At the GW (G0W0 from PBE) level, Hf2ZrTiO8 [No. 6] shows a theoretical smallest direct gap of 4.867 eV.

Measurements on Ga2AlN3 (alloy, P63mc) find a band gap of 4.09 eV (film, photoluminescence peak). According to GW (G0W0 from PBE), Ga2AlN3 [No. 119] has a theoretical smallest direct gap of 3.813 eV.

When BaFBr (P4/nmm) is measured, the optical gap is 7.6 eV (excitation spectrum threshold). According to HSE06@PBE, matlockite-type BaFBr [No. 129] has a theoretical smallest direct gap of 5.993 eV.

At the PBE0 level, CdZn2SSe2 [No. 156] shows a theoretical smallest direct gap of 2.894 eV.